First-principles data

We ran PBEsol on CaYPt2 (P4/mmm, tetragonal) (-1.5% axial strain in the [001] direction) and found that its V/N is 20 Å^3/atom.
When RbLi2BiCl6 (R-3) is calculated with PBEsol, the V/N is 29 Å^3/atom.
We ran BEEF-vdW on Heusler ScCu2Ga (Fm-3m, cubic) and found that its V/N is 15 Å^3/atom. In the lab, ScCu2Ga (Fm-3m) shows a volume of 14.59 Å³/atom (diffraction).
When Pt2AgAu (P2/m) (+1% biaxial strain in the (001) plane) is calculated with r2SCAN+SOC, the V/N is 16 Å^3/atom.
We ran OFR2 on ordered Mg0.5Zn0.5Te (Pmn21, orthorhombic) and found that its V/N is 30 Å^3/atom.
We ran PBEsol on Cr2Ta2C3 (C2/m, monoclinic) (biaxially strained by +1% in the (010) plane) and found that its V/N is 11 Å^3/atom.
We ran r2SCAN-L on ordered ZnS0.5Se0.5 (I-42d, tetragonal) (biaxially strained by +1% in the (110) plane) and found that its V/N is 21 Å^3/atom.
We ran r2SCAN on YTiWIr2 (I-4m2, tetragonal) and found that its V/N is 19 Å^3/atom.